First-principles data

| Compound | Symmetry | experiment | Method | Volume [Å³/atom] |
|---|---|---|---|---|
| gamma′-TiCo3 | - | volume 11.38 Å³/atom (diffraction) | EAM (force field) | 12.6 |
| hexagonal Mg3AlB8 | P6/mmm | - | OFR2 | 9.2 |